PBEsol run on Mg4TeO7 (space group #216) finished: density ρ = 3.518 g cm⁻³, mean nearest-neighbour (NN) spacing = 1.915 Å, a-axis length = 8.600 Å, mean distance d_avg of the 4 nearest atoms from the Mg site = 1.942 Å
HSE06 run on ordered Si0.5Ge0.5 (space group #25) finished: theoretical smallest direct gap = 1.278 eV
RPBE run on VW2 (space group #69), biaxially strained by -0.8% in the (001) plane finished: average volume per atom = 15.4 Å^3/atom
SevenNet-0 (machine-learned potential) run on TaNbSe5 (space group I4mm) (remark: without LO-TO splitting) finished: maximum zone-center phonon frequency (no LO-TO splitting) = 303 cm⁻¹
PBE run on SrPbRu2O6 (space group #121) finished: density ρ = 7.875 g cm⁻³, mean nearest-neighbour (NN) spacing = 2.120 Å, a-axis length = 5.568 Å, c lattice constant = 8.066 Å, mean distance d_avg of the 4 nearest atoms from the Pb site = 2.560 Å
PBE run on wurtzite AlSb (space group P63mc) finished: VRH shear modulus G = 28.49 GPa, Young's modulus E in the Hill approximation = 71.79 GPa, elastic stiffness constant C11 = 91.88 GPa, elastic stiffness constant C12 = 33.14 GPa, elastic stiffness constant C13 = 23.32 GPa; vs observed: AlSb (F-43m): shear modulus 32.5 GPa (isotropic average); AlSb (zincblende, F-43m): Young's modulus 79.4 GPa (isotropic polycrystal average)
PBEsol run on α-quartz-type aluminium orthophosphate finished: average volume per atom = 13.2 Å^3/atom; vs observed: volume 12.89 Å³/atom (diffraction)
PBE run on Co2HfSi2 (space group #139), biaxially strained by -4.5% in the (001) plane finished: a-axis length = 3.568 Å, c lattice constant = 9.981 Å, density ρ = 9.215 g cm⁻³, mean nearest-neighbour (NN) spacing = 2.331 Å, shortest bond length from Hf to its first coordination sphere = 2.784 Å, longest Hf–X distance (X = first-shell neighbor) = 3.067 Å
PBE run on Ba2CuS3 (space group P-6) finished: density ρ = 3.385 g cm⁻³, mean nearest-neighbour (NN) spacing = 2.509 Å, a-axis length = 7.254 Å, c lattice constant = 4.676 Å, mean first-shell distance ⟨R⟩ for the S site = 2.222 Å
PBE run on CuF2 (copper difluoride), 2D form, -1.2% in-plane biaxial strain finished: net magnetic moment μ = 0.33 Bohr magnetons per atom
LAK run on ordered AlAs0.5Sb0.5 (space group #160) (remark: doubtful: it includes the strain energy of another functional's geometry) finished: formation energy per atom = -0.36 eV per atom
PBE run on daubréelite (iron thiochromite) (remark: not the ground state) finished: max. atomic spin moment m_s = 3.155 μB; vs observed: ordered moment 4.2 μB (for Fe, at 4.2 K, by neutron diffraction, on a powder)
PBEsol run on ordered In0.5Ga0.5Se (space group #23), biaxially strained by +0.75% in the (001) plane finished: E(ε) − E(0) = 0.531 meV atom⁻¹, average in-plane normal stress (+ tensile, − compressive) = 0.530 GPa
LDA run on Mn6IrPt (space group #187) (remark: doubtful: it includes the strain energy of another functional's geometry) finished: formation energy per atom = -0.20 eV per atom
PBE+D3(BJ) run on In2Ga2SSe3 (space group #156), -3% [11-20] uniaxial strain, lateral dimensions fixed finished: mean nearest-neighbour (NN) spacing = 2.521 Å, shortest bond length from S to its first coordination sphere = 2.394 Å, longest S–X distance (X = first-shell neighbor) = 2.423 Å
PET-OMat-S (machine-learned potential) run on VNb3P4 (space group #25) finished: VRH shear modulus G = 112.0 GPa, Young's modulus E in the Hill approximation = 276.1 GPa, Hill-averaged Poisson ratio = 0.233, aggregate compressional wave velocity V_P = 7.290 km/s, isotropic aggregate V_S = 4.301 km/s, elastic Debye temperature θ_D = 568.4 K